Computed values

Compound	Symmetry	System	experiment	Theory	Result
ZnSnN2	P3m1	-	-	DFT-PBE	density 6.268 g/cm³; mean nearest-neighbour (NN) spacing 2.064 angstrom; a-axis length 3.422 angstrom; unit-cell parameter c 5.541 angstrom; average distance from the Sn site to its first coordination shell 2.039 angstrom
trigonal AuPdSn₂	#164	-	-	DFT-PBEsol	density 10.73 g/cm³; mean nearest-neighbour (NN) spacing 2.749 angstrom; a-axis length 4.165 angstrom; unit-cell parameter c 5.569 angstrom; mean distance d_avg of the 8 nearest atoms from the Pd site 2.749 angstrom
hexagonal gallium monosulfide	#186	-	GaS (hexagonal (lamellar), P63/mmc): density = 3.86 g/cm³	PBE+D3(BJ)	density 3.928 g/cm³; mean nearest-neighbour (NN) spacing 2.341 angstrom; a-axis length 3.591 angstrom; unit-cell parameter c 30.82 angstrom; mean distance d_avg of the 3 nearest atoms from the S site 2.341 angstrom
orthorhombic BaFe₂P₂I₂	#71	alternating spin-up and spin-down (100) planes	-	DFT-PBEsol	density 4.914 g/cm³; mean nearest-neighbour (NN) spacing 2.391 angstrom
trigonal Cd₆S₄SeTe	#156	-	-	DFT-PBEsol	density 5.203 g/cm³; mean nearest-neighbour (NN) spacing 2.558 angstrom; a-axis length 4.227 angstrom; unit-cell parameter c 20.82 angstrom; mean distance d_avg of the 4 nearest atoms from the Cd site 2.597 angstrom
orthorhombic ordered Zn₀.₂₅Cd₀.₇₅S	#38	atomic ordering with Ima2 symmetry	-	DFT-PBE	density 4.492 g/cm³; mean nearest-neighbour (NN) spacing 2.464 angstrom; a-axis length 4.097 angstrom; b 8.221 angstrom; unit-cell parameter c 11.65 angstrom
orthorhombic LuBi₂N₃	#71	-	-	DFT-PBE	density 11.00 g/cm³; mean nearest-neighbour (NN) spacing 2.446 angstrom; a-axis length 3.538 angstrom; b 5.030 angstrom; unit-cell parameter c 10.77 angstrom; mean distance d_avg of the 6 nearest atoms from the Bi site 2.569 angstrom
CaGe3Se2S2	P4/mmm	-	-	DFT-PBEsol	density 4.659 g/cm³; mean nearest-neighbour (NN) spacing 2.767 angstrom; a-axis length 5.561 angstrom; unit-cell parameter c 5.533 angstrom; mean distance d_avg of the 6 nearest atoms from the Ge site 2.776 angstrom
orthorhombic HfSiCSn	#25	-	-	DFT-PBE	density 7.553 g/cm³; mean nearest-neighbour (NN) spacing 2.183 angstrom; a-axis length 3.060 angstrom; b 3.251 angstrom; unit-cell parameter c 7.452 angstrom; mean distance d_avg of the 4 nearest atoms from the Hf site 2.921 angstrom
trigonal ordered W₀.₅Mo₀.₅N	#164	-	-	DFT-PBE	density 12.61 g/cm³; mean nearest-neighbour (NN) spacing 2.183 angstrom; a-axis length 2.856 angstrom; unit-cell parameter c 5.740 angstrom; mean distance d_avg of the 6 nearest atoms from the W site 2.181 angstrom
tetragonal ZnGa₂	#123	-	-	DFT-PBE	density 6.197 g/cm³; mean nearest-neighbour (NN) spacing 2.656 angstrom; a-axis length 2.960 angstrom; unit-cell parameter c 6.265 angstrom; mean distance d_avg of the 12 nearest atoms from the Zn site 2.843 angstrom
rhombohedral CaY₂CrO₆	#148	-	-	DFT-PBEsol	density 4.880 g/cm³; mean nearest-neighbour (NN) spacing 2.015 angstrom; a-axis length 5.682 angstrom; unit-cell parameter c 13.36 angstrom; mean distance d_avg of the 6 nearest atoms from the Y site 2.296 angstrom
rhombohedral indium(II) telluride	#160	-	InTe (I4/mcm): density = 6.29 g/cm³ (298 K)	r2SCAN+D3(BJ)	density 5.596 g/cm³; mean nearest-neighbour (NN) spacing 2.814 angstrom; a-axis length 4.319 angstrom; unit-cell parameter c 26.72 angstrom; mean distance d_avg of the 3 nearest atoms from the Te site 2.848 angstrom
CsCl-type caesium bromide	#221	-2.4% (110) biaxial strain	unstrained CsBr (CsCl type, Pm-3m): density = 4.4 g/cm³	DFT-PBEsol	density 4.764 g/cm³; mean nearest-neighbour (NN) spacing 3.590 angstrom; shortest Br nearest-neighbour distance 3.590 angstrom; maximum first-shell bond length around bromine 3.690 angstrom; out-of-plane strain normal to (110) 1.659 %
orthorhombic lutetium orthotantalate	#30	-	LuTaO4 (phase not stated): density = 9.75 g/cm³	DFT-PBE	density 9.050 g/cm³; mean nearest-neighbour (NN) spacing 1.969 angstrom
cubic barium calcium tungsten oxide	-	+1.6% (001) biaxial strain	-	DFT-PBEsol	density 6.535 g/cm³; mean nearest-neighbour (NN) spacing 2.174 angstrom; shortest Ca nearest-neighbour distance 2.241 angstrom; maximum first-shell bond length around calcium 2.317 angstrom; out-of-plane strain normal to (001) -0.766 %
MgSiN2	R3m	-	MgSiN2 (Pna21): density = 3.12 g/cm³ (X-ray density, X-ray powder diffraction)	DFT-PBEsol	density 3.076 g/cm³; mean nearest-neighbour (NN) spacing 1.785 angstrom; a-axis length 3.075 angstrom; unit-cell parameter c 15.90 angstrom; mean distance d_avg of the 4 nearest atoms from the Mg site 2.007 angstrom
rhombohedral YSc₂Ga₂N₅	#166	-	-	DFT-PBE	density 5.634 g/cm³; mean nearest-neighbour (NN) spacing 2.235 angstrom; a-axis length 3.221 angstrom; unit-cell parameter c 38.23 angstrom; mean distance d_avg of the 6 nearest atoms from the Ga site 2.207 angstrom
monoclinic ordered HgS₀.₂₅Se₀.₇₅	#6	-	-	DFT-PBEsol	density 7.906 g/cm³; mean nearest-neighbour (NN) spacing 2.604 angstrom; a-axis length 7.030 angstrom; b 4.298 angstrom; unit-cell parameter c 7.447 angstrom; interaxial angle β in the conventional cell 90.03 degrees
cubic cadmium monoxide	#216	+0.75% (001) biaxial strain	unstrained CdO (rock-salt, Fm-3m): density = 8.15 g/cm³	DFT-PBEsol	density 6.524 g/cm³; mean nearest-neighbour (NN) spacing 2.198 angstrom; shortest O nearest-neighbour distance 2.198 angstrom; maximum first-shell bond length around oxygen 2.198 angstrom; out-of-plane strain normal to (001) -1.362 %
cubic AlScO₃	#221	-	AlScO3 (perovskite, Pnma): density = 4.28 g/cm³	DFT (r2SCAN)	density 4.238 g/cm³; mean nearest-neighbour (NN) spacing 1.954 angstrom; a-axis length 3.609 angstrom; mean distance d_avg of the 12 nearest atoms from the Sc site 2.552 angstrom
cubic dilithium sulfide	-	-	density = 1.66 g/cm³ (given as specific gravity), a = 5.71 Å (fluorite, X-ray diffraction)	DFT-PBEsol	density 1.688 g/cm³; mean nearest-neighbour (NN) spacing 2.449 angstrom; a-axis length 5.655 angstrom; mean distance d_avg of the 4 nearest atoms from the Li site 2.449 angstrom
orthorhombic ScPb₂BiO₆	#38	-	-	DFT (r2SCAN)	density 8.645 g/cm³; mean nearest-neighbour (NN) spacing 2.128 angstrom; a-axis length 8.297 angstrom; b 5.921 angstrom; unit-cell parameter c 5.977 angstrom; mean distance d_avg of the 6 nearest atoms from the Bi site 2.099 angstrom
tetragonal thorium diarsenide	#129	-	a = 4.086, c = 8.575 Å (Cu2Sb type)	DFT (r2SCAN)	density 8.721 g/cm³; mean nearest-neighbour (NN) spacing 2.959 angstrom; a-axis length 4.106 angstrom; unit-cell parameter c 8.624 angstrom; average distance from the As site to its first coordination shell 3.027 angstrom
orthorhombic MnCoF₄	#65	-	-	DFT-PBEsol	density 4.365 g/cm³; mean nearest-neighbour (NN) spacing 2.029 angstrom; a-axis length 6.707 angstrom; b 6.708 angstrom; unit-cell parameter c 3.211 angstrom; mean distance d_avg of the 6 nearest atoms from the Co site 2.038 angstrom
MgZnO2	R3m	-	-	DFT-PBEsol	density 4.275 g/cm³; mean nearest-neighbour (NN) spacing 1.967 angstrom
rhombohedral B₄NAsSb₂	#160	-	-	DFT (LDA)	density 5.644 g/cm³; mean nearest-neighbour (NN) spacing 1.940 angstrom; a-axis length 3.403 angstrom; unit-cell parameter c 33.06 angstrom; average distance from the B site to its first coordination shell 2.045 angstrom
cubic nickel	#229	-	Ni (Im-3m): a = 2.82 Å (film, 3.5 nm, grazing-angle XRD); Ni (cubic, Fm-3m): density = 8.9 g/cm³ (293 K)	DFT-PBEsol	density 9.332 g/cm³; mean nearest-neighbour (NN) spacing 2.385 angstrom; a-axis length 2.754 angstrom; mean distance d_avg of the 8 nearest atoms from the Ni site 2.385 angstrom
tetragonal Cu₂TlGaS₄	#82	-	-	DFT-PBEsol	density 5.457 g/cm³; mean nearest-neighbour (NN) spacing 2.318 angstrom; a-axis length 5.432 angstrom; unit-cell parameter c 10.92 angstrom; mean distance d_avg of the 4 nearest atoms from the Tl site 2.553 angstrom
rutile niobium(IV) oxide	-	under 6 GPa	NbO2 (rutile type, P42/mnm) at ambient pressure: density = 5.9 g/cm³	DFT (r2SCAN)	density 6.007 g/cm³; mean nearest-neighbour (NN) spacing 1.988 angstrom; shortest Nb nearest-neighbor distance 1.988 angstrom
Sn2BiNbO6	P4/mmm	-	-	DFT-PBE	density 6.861 g/cm³; mean nearest-neighbour (NN) spacing 2.238 angstrom; a-axis length 4.257 angstrom; unit-cell parameter c 8.485 angstrom; mean distance d_avg of the 12 nearest atoms from the Sn site 3.008 angstrom
B20 manganese silicide	#198	-0.5% (001) biaxial strain	unstrained MnSi (cubic, P213): density = 5.9 g/cm³	DFT-PBE	density 5.980 g/cm³; mean nearest-neighbour (NN) spacing 2.283 angstrom; shortest Si nearest-neighbour distance 2.283 angstrom; maximum first-shell bond length around silicon 2.802 angstrom; out-of-plane strain normal to (001) 0.298 %